Calculations on Be2SrSi2O7 (Pmn2_1, #31) with DFT (r2SCAN) yield an electronic permittivity of 2.81, a lowest optical vibration at Γ of 75 cm⁻¹, a highest vibration at Γ, with the longitudinal shift of 1106 cm⁻¹ and a mean frequency of the polar vibrations of 113 cm⁻¹.

Calculations on the Ni3Si2 (111) surface (Pmmn, #59) (NSP calculation) with DFT (r2SCAN) yield a work function of 4.73 eV.

With DFT (r2SCAN), we obtain for AgCa2N (P2_1/m, #11) an energy above competing phases of -4 meV/atom and a states at Fermi level of 0.12 per eV per atom.

With HSE06 with spin-orbit coupling where it matters, at 300 K, we obtain for ordered CdTe0.5S0.5 (P-4m2, #115) a density-of-states mass of the holes in HSE06 of 0.39 mₑ and a density-of-states mass of the electrons in HSE06 of 0.13 mₑ.

With rev-vdW-DF2, we obtain for Ca11Bi2O11 (I4/mmm) a volume of 15.5 Å³ per atom.

Calculations on the (100) surface of AlV2O6 (P42/mnm) with DFT (r2SCAN) yield a surface energy of 0.59 J/m².

Calculations on Bi12O20C (R3, #146) (wavelength: 248, thickness: 2000, diameter: 50, bias: 3, gap: HSE06, bands: semilocal) with HSE06, with r²SCAN's spin-orbit correction yield a calculated band gap in the photodiode of 3.18 eV.

With HSEsol, we obtain for WO3 (tungsten trioxide) (Pcc2, #27) an energy of formation of -2.14 eV per atom. Experiment gives WO3 (P21/c) a formation enthalpy of -842.9 kJ/mol.

Calculations on Na2MgMnF6 (P21/c) with a learned potential, harmonic, on a structure that the potential relaxed and DFT didn't yield a lowest optical phonon at Γ (negative if imaginary) by a learned potential of 30 cm⁻¹, a highest phonon at Γ without the LO shift by a learned potential of 497 cm⁻¹, a lowest phonon among the waves that double the cell (negative if imaginary) by a learned potential of 56 cm⁻¹, a most imaginary phonon (negative, or 0 if there is none) by a learned potential of 0 cm⁻¹, a top of the phonon spectrum by a learned potential of 544 cm⁻¹ and a mean phonon frequency by a learned potential of 257 cm⁻¹.

Calculations on Ru6ThY2 (C2/c, #15) with DFT (r2SCAN) yield a bulk modulus of 178 GPa.

Calculations on Mg3K6H4F8 (I-4m2, #119) with DFT (r2SCAN) yield a density of 2.51 g/cm³, an energy above competing phases of 21 meV/atom and a cohesive energy of 3.63 eV/atom.

Calculations on BeCo3Si4 (R-3m, #166) with DFT (r2SCAN) yield a volume of 11.5 Å³ per atom.

With r²SCAN, for the best-conducting or the mean polarisation, we obtain for Cu5S2Cl3 (Cm, #8) an energy of the lowest plasmon for the best-conducting or the mean polarisation of 1.78 eV.

Calculations on Mg5OS4 (P3m1, #156) with hybrid DFT (HSE06) yield a calculated band gap of 2.75 eV.

Calculations on ordered In0.5Ga0.5P (Pna2_1, #33) with ensemble Monte Carlo (on r²SCAN's valleys corrected by HSE06) yield a fall of the electrons' velocity between the field of its maximum and twice that field of 22 %, a maximum drift velocity of electrons of 1.48 10⁷ cm/s, a field at which electrons reach 90% of their maximum velocity of 7.0 kV/cm, an electron mobility along the field by Monte Carlo of 3100 cm²/(V s), a field at the electrons' peak velocity of 11 kV/cm and a mean energy of electrons at 20 kV/cm of 0.177 eV.

With DFT (r2SCAN), we obtain for the Al3Fe5 (211) surface (Im-3m, #229) (remark: perhaps lowered by a distortion) a surface energy of 2.01 J/m².

With DFT (r2SCAN), we obtain for ordered TlPbZrTa0.5Nb0.5O6 (Pm, #6) a volume of 14.0 Å³ per atom.

With DFT (PBEsol), we obtain for LiK2AsO4 (P2_12_12_1, #19) a calculated band gap of 3.79 eV.

With DFT (r2SCAN), we obtain for BaNb4O6 (P4/mmm) an energy of formation of -2.67 eV per atom.

With DFT (r2SCAN), we obtain for Al2GaCu2 (P-3m1, #164) a volume of 14.6 Å³ per atom.

Calculations on Li4ON2 (Imm2) with DFT (r2SCAN) yield a shear modulus of 46 GPa and a Young's modulus of 110 GPa.

With r²SCAN+rVV10, we obtain for Pb7Sb2F20 (P21/m) an energy of formation of -2.56 eV per atom.

With r²SCAN+rVV10, we obtain for the ZrSc2Se3 (10-12) surface (P-3m1, #164) a work function of 3.26 eV.

Calculations on Sc3Zr2Mo4C9 (R-3m) (spin-orbit: if heavy) with DFT (r2SCAN) yield a logarithmic mean energy of the phonons that couple in r2SCAN, with any correction for spin-orbit coupling of 26.3 meV, a London penetration depth without defects in r2SCAN, with any correction for spin-orbit coupling of 86 nm, a coherence length without defects in r2SCAN, with any correction for spin-orbit coupling of 7 nm, a spread of the superconducting gap over the Fermi surface in r2SCAN, with any correction for spin-orbit coupling of 48 % and a product of λ and the phonons' mean square energy in r2SCAN, with any correction for spin-orbit coupling of 1883 meV².

With DFT (r2SCAN), we obtain for the VRu2Si (102) surface (P4/mmm, #123) a surface energy of 2.34 J/m².

With DFT (r2SCAN), we obtain for AuSiP (R3m, #160) a net moment of 0.00 μB per atom.

Calculations on Zn3SbTe2 (P3m1) with r²SCAN+rVV10 yield a volume of 27.9 Å³ per atom.

With hybrid DFT (HSE06), we obtain for CsLiGa2S2Cl4 (P1) a calculated band gap of 4.74 eV.

Calculations on Pd2NiTi (Cmcm, #63) with DFT (r2SCAN) yield a shear modulus of 92 GPa and a Young's modulus of 239 GPa.

With DFT (r2SCAN), we obtain for ordered In1.5Al0.5F3 (R-3, #148) a volume of 16.9 Å³ per atom.

Calculations on GaBa2LiP2Se (I-4m2, #119) (gap: G0W0, wavelength: 248, period: 100, width: 30, height: 150) with Meep, on r²SCAN with the gap of G₀W₀@r²SCAN yield a wire-grid extinction ratio at 248 nm of 45.2 dB and a wire-grid transmittance at 248 nm of 39 %.

With DFT (r2SCAN), we obtain for OsTa3 (P4/mmm, #123) a density of 18.02 g/cm³, an energy above competing phases of 55 meV/atom, a cohesive energy of 8.32 eV/atom and a states at Fermi level of 0.34 per eV per atom.